DFT results

According to DFT (PBEsol), V3Ti2CN4 [P-6m2, #187] has a net magnetic moment μ of 0.09 Bohr magnetons per atom. At the MEAM (force field) level, B1 aluminum nitride (pressurized to 5 GPa) shows a cell volume per atom of 8.4 Å³/atom. In experiments on AlN (P63mc) at ambient pressure, the volume is 10.43 Å³/atom (diffraction).